La2PTe (Pmmn)
functional: r2SCAN
bulk modulus B: 65 GPa

tetragonal SrMoO4
functional: PET-OMat-S (machine-learned potential)
bulk modulus B: 63 GPa
experimental value: bulk modulus = 73 GPa

CoRuNi4Cu6 (Cm)
functional: PET-OMat-S (machine-learned potential)
bulk modulus B: 167 GPa

Y3RhIn2Al3 (P-62m)
functional: PBEsol
bulk modulus B: 86 GPa

Y2CSe (R-3m)
functional: PET-OMat-S (machine-learned potential)
bulk modulus B: 93 GPa

Nb4Cu8Al3Ga (I4/mmm)
functional: PET-OMAD-S (machine-learned potential)
bulk modulus B: 141 GPa

Ta4ReWMn2 (Pmm2)
functional: PBEsol
bulk modulus B: 267 GPa

PbSbO2I (P21/m)
functional: PBEsol
bulk modulus B: 34 GPa

In5Ga3TeSe7 (Pm)
functional: rVV10
bulk modulus B: 28 GPa

ZnNbF6 (P312)
functional: SevenNet-0 (machine-learned potential)
bulk modulus B: 33 GPa

Ag6P2Te7S (Pm)
functional: PET-OMat-S (machine-learned potential)
bulk modulus B: 37 GPa

KTlAu2Te2 (P-3m1)
functional: PBEsol
bulk modulus B: 35 GPa

Ta3TiCo12 (Immm)
functional: PBEsol
bulk modulus B: 233 GPa

HfScMn4Al8 (P4/mmm)
functional: PBEsol
bulk modulus B: 121 GPa

LaIr2Ge (I41/amd)
functional: PBEsol
bulk modulus B: 164 GPa

InBiTe (Pnma)
functional: PBEsol
bulk modulus B: 25 GPa

Ca2SiGeO6 (Fm-3m)
functional: LDA
bulk modulus B: 229 GPa

Ag2Au2Sn (Cm)
functional: HSE06
bulk modulus B: 92 GPa

MgLaRhSi2 (F222)
functional: r2SCAN
bulk modulus B: 108 GPa

FeMn2Pd2Ni3 (P2/m)
functional: PBEsol
remark: not the ground state
bulk modulus B: 180 GPa

Co5NiCu4 (P3m1)
functional: PET-OMat-S (machine-learned potential)
bulk modulus B: 167 GPa

stishovite (SiO2)
functional: r2SCAN
bulk modulus B: 312 GPa
experimental value: bulk modulus = 314 GPa (stishovite)

filled skutterudite YFe4P12
functional: PBEsol
bulk modulus B: 175 GPa
experimental value: bulk modulus = 144 GPa (synchrotron powder XRD in diamond anvil cell to 10 GPa)

Hg5S3Se2 (C2)
functional: PET-OMAD-S+D3(BJ) (machine-learned potential)
bulk modulus B: 59 GPa